Computed values

DFT (r2SCAN) predicts that rhombohedral Sc$_{2}$GeS (No. 166) has a volume of 19.5 Å³/atom.

DFT (r2SCAN) predicts that monoclinic intermetallic Fe$_{3}$Ir$_{2}$ (No. 12) has a density of 14.09 g/cm³, an energy above competing phases of 99 meV/atom, a cohesive energy of 5.74 eV/atom and a states at Fermi level of 0.61 per eV per atom.

r²SCAN+DMFT at 600 K gives Y3NiAlTe7 (P63) a magnetic ions' share of the states at the poorer edge of that gap of 0.00 %.

r²SCAN+DMFT at 600 K, paramagnetic gives monoclinic hafnium tantalum nitride (HfTa$_{3}$N$_{6}$) (No. 11) (double counting: following, bands: r2scan, kelvin: 600) a paramagnet's gap by DMFT of 0.0 eV, a mass enhancement by DMFT of 1.03, an electronic heat capacity coefficient γ by DMFT, per formula unit of 2.9 mJ/(mol K²), a lasting local moment by DMFT of 0.08 μB and an instantaneous local moment by DMFT of 1.455 μB.

DFT (r2SCAN) predicts that cubic dimagnesium stannide has a bulk modulus of 46 GPa. As measured, Mg2Sn (Fm-3m) has a bulk modulus of 41.66 GPa (298 K, adiabatic).

DFT (r2SCAN) gives a (112)-oriented surface of tetragonal lanthanum nickel aluminum silicide (La$_{2}$Ni$_{4}$AlSi$_{3}$) (No. 115) (no spin) a work function of 3.51 eV.

r²SCAN+U+rVV10 gives Cu5O2(PO4)2 (P-1) a bulk modulus of 96 GPa.

DFT (r2SCAN) gives orthorhombic lithium scandium chloride (Li$_{5}$ScCl$_{8}$) (No. 65) (metal: Li) a reduction limit against Li of 1.02 V, a capacity for Li of the first step of reduction of 52 mAh/g, an oxidation limit against Li of 4.14 V and a capacity for Li of the first step of oxidation of 369 mAh/g.

DFT (r2SCAN) predicts that WP (I41md) has a volume of 14.5 Å³/atom. Experimentally, WP (Pnma) has a volume of 14.39 Å³/atom (diffraction).

r²SCAN+U gives TlFeO3 (Pnma) a bulk modulus of 182 GPa.

DFT (r2SCAN) predicts that inverse Heusler Fe$_{2}$CoGe has a shear modulus of 76 GPa and a Young's modulus of 201 GPa.

DFT (r2SCAN) predicts that rhombohedral intermetallic TaFe (No. 166) has a largest atomic moment of 2.61 μB, a magnetisation of 0.00 T, a size of the spin polarisation at Fermi level of 0.00 % and a lead of parallel spins over the best other order of -29 meV per magnetic atom.

hybrid DFT (HSE06) gives Ga2GeO5 (Pnnm) a theoretical band gap of 4.48 eV.

the RPA on a reaction (on r²SCAN's orbitals) predicts that PtAsP (P213) has an energy given off on taking up O2 by the RPA of 5.00 eV per molecule.

DFT (r2SCAN) predicts that the (100) surface of Na2HgGeSe4 (I-4) has an ionization energy of 5.73 eV.

DFT (r2SCAN) gives petedunnite (CaZnSi$_{2}$O$_{6}$) (No. 15) an energy of formation of -2.87 eV/atom.

hybrid DFT (HSE06) gives triclinic strontium tungsten oxide (Sr$_{2}$WO$_{5}$) (No. 1) a volume of 16.6 Å³/atom.

r²SCAN+U gives monoclinic iridium vanadium oxide (IrVO$_{5}$) (No. 15) a bulk modulus of 66 GPa.

hybrid DFT (HSE06) gives Cs2HfO3 (Cmcm) a volume of 21.7 Å³/atom.

DFT (r2SCAN) predicts that rhombohedral intermetallic MgZr$_{3}$Fe$_{8}$ (No. 160) has a density of 7.06 g/cm³, an energy above competing phases of 27 meV/atom, a cohesive energy of 4.80 eV/atom and a states at Fermi level of 0.49 per eV per atom.

DFT (r2SCAN) gives half-Heusler FeTiTe an energy of formation of -0.41 eV/atom.

DFT (r2SCAN) predicts that Mo2FeB2 (P4/mbm) has a net moment of 0.00 μB/atom.

DFT (r2SCAN) predicts that orthorhombic intermetallic MoRu$_{2}$ (No. 63) has a net moment of 0.00 μB/atom.

DFT (r2SCAN) gives the (001) surface of MnFeAl4 (P4/mmm) a surface energy of 1.50 J/m2.

G0W0 with spin-orbit coupling predicts that Mg3Zr2O7 (Cmcm) has a theoretical band gap of 5.39 eV.

hybrid DFT (HSE06) predicts that CuGeSiP3 (Cm) has a bulk modulus in HSE06 of 97 GPa, a shear modulus in HSE06 of 61 GPa and a Young's modulus in HSE06 of 150 GPa.

r²SCAN+rVV10 gives orthorhombic Cd$_{4}$OS$_{3}$ (No. 31) a net moment of 0.00 μB/atom.

r²SCAN+rVV10 predicts that a (010)-oriented surface of orthorhombic scandium indium sulfide (ScInS$_{3}$) (No. 36) has an ionization energy of 6.73 eV.

DFT (r2SCAN) predicts that tetragonal intermetallic Mn$_{5}$Co$_{3}$ (No. 123) has a shear modulus of 89 GPa and a Young's modulus of 222 GPa.

DFT (r2SCAN) predicts that a (100)-oriented surface of monoclinic Sr$_{2}$P$_{2}$Se$_{6}$ (No. 14) has an ionization energy of 5.67 eV.

r²SCAN+rVV10 predicts that wurtzite cadmium(II) telluride has a relative energy of the rock-salt form of 116 meV per atom.

hybrid DFT (HSE06) gives calcite-type iron(III) borate a theoretical band gap of 3.69 eV.